Computed values

Calculations on a (100)-oriented In$_{5}$Tl$_{3}$Se$_{8}$ surface [P422] with r2SCAN+rVV10 yield a γ$_{surf}$ of 0.3 J/m2. Calculations on Te$_{2}$SeO$_{7}$ [Pmn2$_{1}$] with Boltzmann equation in r2SCAN+rVV10 yield a wave-like tunneling fraction of the lattice thermal conductivity at room temperature from the Boltzmann transport equation with r2SCAN of 15.00 %, a r2SCAN+rVV10 anisotropy ratio (max/min) of the lattice thermal conductivity at room temperature of 1.74, a mode-averaged phonon linewidth normalized by frequency at room temperature in r2SCAN with van der Waals corrections of 2.8 % and a r2SCAN BTE lattice thermal conductivity at room temperature, averaged over x, y and z of 1.64 W/m-K. With r2SCAN, we obtain for a (0001)-oriented Zn$_{2}$CaSb$_{2}$ surface [P$\bar{3}$m1] a γ$_{surf}$ of 0.3 J/m2. Calculations on CrB-type NiZr with r2SCAN yield a formation energy from the elements of -0.5 eV atom⁻¹. Measurements on it find a formation enthalpy of -101 kJ/mol (298 K, direct synthesis calorimetry). Calculations on Ca2InTaO6 [P21/c] with r2SCAN yield a mean atomic volume of 12 Å^3/atom. Calculations on a (11$\bar{1}$)-oriented In$_{3}$AsS$_{3}$ surface [Cm] with r2SCAN+rVV10 yield a γ$_{surf}$ of 0.6 J/m2. With r2SCAN+rVV10, we obtain for Zn$_{2}$BaO$_{3}$ [Cmc2$_{1}$] a ρ of 5.95 g cm⁻³, an energy relative to the most stable decomposition products of 11 meV atom⁻¹ and a cohesive energy of 4.45 eV atom⁻¹. Calculations on SnCu$_{2}$Gd$_{2}$ [Cmmm] with r2SCAN yield a formation energy from the elements of -0.5 eV atom⁻¹. Calculations on zinc-blende BeSe [F-43m] with Boltzmann equation in r2SCAN yield a wave-like tunneling fraction of the lattice thermal conductivity at room temperature from the Boltzmann transport equation with r2SCAN of 0.34 %, an anisotropy factor κ$_{lat}$(max)/κ$_{lat}$(min) at room temperature from the BTE with the r2SCAN meta-GGA of 1.00, a 300 K lattice thermal conductivity (LTC) in the lowest-κ direction from r2SCAN Boltzmann transport calculations of 99.84 W/m-K, a mean ratio of phonon line width to phonon frequency at room temperature (DFT-BTE, r2SCAN) of 0.20 % and a directionally averaged lattice contribution to the thermal conductivity at room temperature (DFT, r2SCAN) of 99.8 W/m-K. Calculations on Nb$_{2}$ZrC$_{3}$ [Immm] with isotropic Eliashberg theory in r2SCAN yield a superconducting transition temperature from isotropic Eliashberg theory of 9.2 K. Calculations on MoPd7 [C2/m] (spin-orbit: if heavy) with isotropic Eliashberg theory in r2SCAN yield a r2SCAN superconducting transition temperature from isotropic Eliashberg theory including any spin-orbit correction of 0.0 K. Calculations on ZrSr$_{4}$N$_{4}$ [P$\bar{1}$] with r2SCAN+rVV10 yield an elastic shear modulus of 33 GPa and an E-modulus of 86 GPa.